Calculated properties

formula	space group	system	method	remark	result	lab value
NaAsS2	P21/c, no. 14	-	revPBE+D3	-	volume 21.2 Å^3/atom	volume 23.13 Å³/atom (diffraction)
MnGa4	Im-3m, no. 229	-	vdW-DF3-opt2	in its own antiferromagnetic order	net spin moment 0.00 Bohr magnetons per atom	-
strontianite (SrCO3)	Pnma, no. 62	-	vdW-DF-cx	-	calculated minimum direct band gap 4.50 eV	-
Ti3SiC2	P63/mmc	-	r2SCAN+D4	-	net spin moment 0.00 Bohr magnetons per atom	-
Cs2ZnGe3Te8	P212121	on the r2SCAN+rVV10 structure	r2SCAN0	-	calculated E_gap 1.92 eV	band gap 1.07 eV (orthorhombic)
NaMnF3	Pnma, no. 62	-	SCAN	-	length of lattice vector a 5.722 Å; cell length b 7.899 Å; c-axis lattice parameter 5.467 Å	a = 5.747, b = 8.004, c = 5.548 Å (diffraction, on the paper's own axes)
rutile RuO2	-	-	vdW-DF2	-	ΔH_f -1.36 eV per atom	formation enthalpy -305 kJ/mol (tetragonal, 298 K)
EuCdGeS4	Ama2, no. 40	-	revPBE+D3	-	length of lattice vector a 9.996 Å; cell length b 9.893 Å; c-axis lattice parameter 6.440 Å	-
Nb4AlC3 MAX phase	-	-	r2SCAN+rVV10	-	cohesive energy E_coh 7.41 eV per atom	-
monoclinic NiWO4	-	-	optB88-vdW	in its own antiferromagnetic order	net spin moment 0.00 Bohr magnetons per atom	-
NaOsO3	Pnma, no. 62	-	r²SCAN	-	Os spin moment 1.06 μB	ordered moment 1 μB (perovskite, for Os)
Li2EuGeS4	I-42m, no. 121	-	revPBE+D3	-	volume 19.3 Å^3/atom	-
osbornite (TiN)	-	-	vdW-DF-cx	-	shear modulus of a randomly oriented polycrystal 201 GPa; polycrystalline Young's modulus E 492 GPa; Poisson coefficient ν in the isotropic approximation 0.225; single-crystal elastic constant C11 646 GPa; single-crystal elastic constant C12 125 GPa; single-crystal elastic constant C13 125 GPa	shear modulus 173 GPa (Brillouin scattering), Young's modulus 343 GPa, Poisson's ratio 0.25, C11 625 GPa (cubic), C12 165 GPa (cubic)
NbSe3	P21/m, no. 11	-	r2SCAN+D3	-	ΔH_f -0.80 eV per atom	-
Cs2HgSe2	Pbam	on the r2SCAN+rVV10 structure	G0W0@HSE06	-	calculated minimum direct band gap 3.95 eV	optical gap 3.0 eV (at an unstated temperature, by diffuse reflectance, on a powder)
portlandite Ca(OH)2	-	-	HSE	without LO-TO splitting	highest-frequency Γ mode without LO–TO splitting 3875 cm⁻¹	highest zone-centre phonon 3640 cm⁻¹ (portlandite, powder, FTIR transmittance in KBr pellet)
Tl2Hg3Te4	C2/c, no. 15	-	RPBE	it relaxed far from the starting structure	ΔH_f -0.17 eV per atom	-
GdNi	Cmcm	-	r²SCAN	-	cohesive energy E_coh 4.65 eV per atom	-
MgZn2-type HfMn2	-	-	DFT-LDA	-	volume 13.1 Å^3/atom	volume 14.79 Å³/atom (diffraction)
Ni2Mo3O8	P63mc	-	r2SCAN+U	-	Ni spin moment 1.70 μB	ordered moment 1.1 μB (hexagonal, polar honeycomb M2Mo3O8 type, single crystal, for Ni, 2 K, single-crystal neutron diffraction)
hP12-WB2	P63/mmc, no. 194	-	rVV10	-	length of lattice vector a 3.025 Å; c-axis lattice parameter 14.160 Å	a = 2.984, c = 13.886 Å (polycrystal, powder XRD)
K2B4O7	P-1	-	GGA-PBE	-	calculated minimum direct band gap 4.86 eV	-
altaite (PbTe)	-	-	RPBE	-	clamped-ion dielectric permittivity ε(∞) 23.9	electronic permittivity 32.8 (NaCl type, 300 K)
Ni3Si	Pm-3m	-	BLYP	-	net spin moment 0.00 Bohr magnetons per atom	-
orthorhombic GeS	Pnma, no. 62	-	OFR2	-	length of lattice vector a 10.436 Å; cell length b 3.607 Å; c-axis lattice parameter 4.380 Å	a = 10.481, b = 3.646, c = 4.299 Å (diffraction, on the paper's own axes)
KSb5S8	Pc, no. 7	-	vdW-DF2	-	ΔH_f -0.49 eV per atom	-
CsSbSe2	P21/c, no. 14	on the r2SCAN+rVV10 structure	HISS	-	calculated E_gap 2.20 eV	-
B20 ReSi	-	-	r2SCAN+rVV10	-	ΔH_f -0.30 eV per atom	formation enthalpy -10.2 kcal/mol (cubic)
Ba2B6O9(OH)4	P21, no. 4	-	HSE06+D3	-	volume 9.7 Å^3/atom	volume 9.86 Å³/atom (296 K, diffraction)
NiCr2O4	Fd-3m, no. 227	-	LAK	-	Ni spin moment 1.63 μB; Cr spin moment 2.45 μB	NiCr2O4 (Fddd): ordered moment 1.83 μB (for Ni, 2 K, neutron powder diffraction), ordered moment 1.49 μB (for Cr, 2 K, neutron powder diffraction)
parascandolaite (KMgF3)	-	-	PBE0	-	calculated E_gap 10.23 eV	-
BaNd2Ti3O10	P21/m	-	revPBE	4f levels left out	calculated minimum direct band gap 2.35 eV	-